formula; space group; system; functional; remark; result; experiment
β-silver gallium oxide; -; Al on the Ga site (AlGa), sublattice concentration 1/8; DFT (PBEsol); -; "theoretical largest gap near EF 0.246 eV; theoretical E_gap (HOMO-LUMO) 0.246 eV"; undoped AgGaO2 (Pna21): band gap = 2.2 eV (powder)
Pd₂Au₈Al(100); C2/m; thickness t = 20.7 Å; hybrid DFT (HSE06); -; density of states within about 0.2 eV of the Fermi energy 0.300 states/eV per atom; -
MnC4N6; P42/mnm; -; r2SCAN+rVV10; not the ground state; ΔEf 0.15 eV per atom; -
Li₄ZnN₂(112̄0); R3̄m; thickness t = 3.6 Å; DFT (r2SCAN); -; CBM depth below vacuum 2.00 eV; -
MnIr4; I4/m; (001) surface, 5.7 Å film; hybrid DFT (HSE06); not the ground state; theoretical band-gap energy 0.00 eV; -
RbAgO₂(100); C2/c; thickness t = 6.5 Å; vdW-DF-C09; doubtful: it includes the strain energy of another functional's geometry; surface energy per unit area 0.41 J/m^2; -
Pd₂Ag₅; C2/m; neutral Pd on the Ag site (PdAg) (site 1 of 3), supercell size: 28 atoms; optB88-vdW; -; density of states within about 0.4 eV of the Fermi energy 0.289 states/eV per atom; -
Mg7In; Fm-3m; neutral In vacancy, 64-atom cell; MS-PBEl; doubtful; density of states within about 0.4 eV of the Fermi energy 0.419 states/eV per atom; -
MnNiSe₃; R3̄; -; PET-OMat-S (machine-learned potential); -; ΔEf -0.35 eV per atom; -
Al₄Zr₂C₅; C2/m; Mo on the Zr site (MoZr), sublattice concentration 1/6; revTPSS; -; density of states within about 0.4 eV of the Fermi energy 0.197 states/eV per atom; -
Y5NiPb3; P63/mcm; neutral Pb vacancy, 36-atom cell, from the pure elements; DFT (r2SCAN); -; defect formation energy 3.02 eV; -
orthorhombic copper germanate; Pmma; Se on the Ge site (SeGe), with 12.5% selenium; PBEsol+DMFT; not the ground state; "maximum PM-phase persistent d-shell moment 0.903 μB; maximum short-time (τ = 0) d-shell moment 0.961 μB"; -
AuIn; P6₃/mmc; Pb on the In site (PbIn), sublattice concentration 1/16; DFT (PBEsol); -; density of states within about 0.4 eV of the Fermi energy 0.384 states/eV per atom; -
V₇Rh; Im3̄m; Cu on the Rh site (Cu_Rh), sublattice concentration 1/4; DFT (r2SCAN); -; "a 5.946 Å; mean dopant–neighbour distance over the 8 closest atoms 2.589 Å; change in cell volume per atom -0.343 %"; -
SrHN(010); Cmcm; thickness t = 12.6 Å; TM; -; theoretical minimum direct energy gap 0.734 eV; -
La₂Sc₄Ge₃O₂; I4/mmm; -; BEEF-vdW; -; density of states within about 0.4 eV of the Fermi energy 0.590 states/eV per atom; -